Compound, Symmetry, System, Functional, Remark, Average volume per atom [Å³/atom], expt.
TiTaGe, "P4/nmm, No. 129", -, PET-OMat-S (machine-learned potential), -, 17.3, -
ordered CdS₀.₁₂₅Se₀.₂₅Te₀.₆₂₅, "Pmm2, No. 25", -, GGA-PBEsol, -, 31.4, -
InGaCdO4, R3m, -, MS2, -, 12.8, -
C17H22B10, P-1, at 4 GPa, r2SCAN+D3(BJ), -, 7.6, "C17H22B10 (P-1) at ambient pressure: volume = 9.63 Å³/atom (293 K, diffraction)"
ordered ZnGa₁.₅Al₀.₅In, "Immm, No. 71", -, DFT-LDA, -, 18.1, -
FeRh₄AuGa₂, "P4/mmm, No. 123", (001) in-plane biaxial strain of +3%, PET-OMat-S (machine-learned potential), doubtful: it relaxed to a cell whose proportions differ from the given one's by over 8%, 14.6, -
Y₂Ru₃Cu, "R3̄m, No. 166", (0001) in-plane biaxial strain of +2.4%, GGA-PBEsol, -, 17.3, -
Ti6AlGa2N3, C2/m, C2/m order with 67% unlike pairs, r²SCAN, -, 13.0, -
Tl₂PbZn₂S₄, "C2/m, No. 12", -, HSE, -, 25.6, -
BaSrIrMg, R3m, +2.4% biaxial strain in the (0001) plane, GGA-PBEsol, -, 36.4, -
γ-TaNO, -, (100) in-plane biaxial strain of -0.8%, MACE-MPA-0 (machine-learned potential), -, 13.8, unstrained TaNO (C2/m): volume = 13.51 Å³/atom (diffraction)
C₄H₁₀N₂O₄, "P2₁2₁2₁, No. 19", under an applied pressure of 8 GPa, rVV10, -, 6.6, C4H10N2O4 (P212121) at ambient pressure: volume = 8.11 Å³/atom (diffraction)
Fe6GaTl, P4/mmm, +0.75% biaxial strain in the (001) plane, CHGNet 0.3.0 (machine-learned potential), doubtful: it relaxed to a cell whose proportions differ from the given one's by over 8%, 13.4, -
TiS₃, "P2₁/m, No. 11", -, rev-vdW-DF2, -, 18.3, "volume = 18.12 Å³/atom (293 K, diffraction)"
Nb₇C₂N₅, "Immm, No. 71", (010) in-plane biaxial strain of +1%, PET-OMAD-S (machine-learned potential), -, 10.9, -
Pb3Zn3S4Te2, P3m1, -, GGA-PBEsol, -, 27.7, -
Rh3Pt4, Immm, at 4 GPa, SevenNet-l3i5 (machine-learned potential), -, 14.9, -
V₂FeNi₃, "P4/mmm, No. 123", -, r²SCAN, -, 11.4, -
Ir₃Co₄, "R3m, No. 160", -2% strain applied along the [11̄00] axis, GGA-PBEsol, -, 12.1, -
Ru₁₂Al₂Ga, "I4/m, No. 87", -, r²SCAN, -, 13.7, -
AlYZn2, Fm-3m, -, DFT-LDA, -, 16.9, -
calcite-type AlBO3, R-3c, -, r²SCAN, -, 7.9, volume = 7.91 Å³/atom (diffraction)
ordered Si₃.₅Ge₀.₅C₃, "R3m, No. 160", under an applied pressure of 1 GPa, GFN1-xTB (tight binding), -, 13.0, -
Sr2GeO4, P21/c, -, r²SCAN, -, 15.0, -